r2SCAN meta-GGA run on TiSi2-type titanium digermanide, -1% [001] uniaxial strain finished: V/N = 15.8 Å³/atom; vs expt.: unstrained TiGe2 (Fddd): volume = 15.97 Å³/atom (diffraction)
vdW-DF-cx run on Pb3 Se2 Sn2 Te3 (R3m, No. 160) finished: V/N = 30.7 Å³/atom
DFT (PBEsol) run on Ag2 Hg1 S3 Se1 Sn1 (Cm, No. 8) finished: V/N = 24.7 Å³/atom
DFT (PBEsol) run on Al1 As2 Ga2 N1 (I-4m2, No. 119) finished: V/N = 18.4 Å³/atom
MACE-MPA-0 (machine-learned potential) run on Ba10 Cd1 Mg1 (I4/mmm, No. 139) finished: V/N = 55.2 Å³/atom
MACE-MPA-0+D3(BJ) (machine-learned potential) run on calcium stannate (Imma, No. 74) finished: V/N = 12.7 Å³/atom; vs expt.: CaSnO3 (Pm-3m): volume = 10.97 Å³/atom (diffraction)
r2SCAN meta-GGA run on wurtzite beryllium selenide (P63mc, No. 186) finished: V/N = 17.3 Å³/atom
DFT (PBEsol) run on Ag1 As1 Cl6 K1 (C2, No. 5) finished: V/N = 28.6 Å³/atom